Compound & Space group & System & Theory & Longitudinal speed of sound in a polycrystal [km/s] & Transverse speed of sound in a polycrystal [km/s] & Elastic Debye temperature [K] & lab value \\
\hline
cubic antiperovskite Ba$_{3}$SnO & - & - & LDA & 3.750 & 2.218 & 234.1 & - \\
tetragonal Co$_{2}$Ir$_{4}$GaAl & P4/mmm & - & LDA & 4.903 & 2.219 & 318.6 & - \\
cubic TiB$_{12}$ & Fm$\bar{3}$m & - & PET-OMat-S (machine-learned potential) & 12.44 & 7.901 & 1314 & - \\
cubic TiOsFeAl & F$\bar{4}$3m & - & PET-OMat-S (machine-learned potential) & 5.758 & 3.102 & 433.0 & - \\
γ′-Ni$_{3}$Al & - & - & MACE-MPA-0 (machine-learned potential) & 5.910 & 3.174 & 470.4 & Debye temperature = 462 K (from elastic constants, from measured elastic constants) \\
Ti3NbN & Pm-3m & on the lattice of Hf3NbN & PET-OMat-S (machine-learned potential) & 5.216 & 2.814 & 359.2 & - \\
vacancy-ordered double perovskite Cs$_{2}$TeCl$_{6}$ & - & - & CHGNet 0.3.0 (machine-learned potential) & 1.781 & 0.843 & 85.90 & - \\
Ca8Rh & Fm-3m & - & LDA & 4.158 & 2.192 & 223.8 & - \\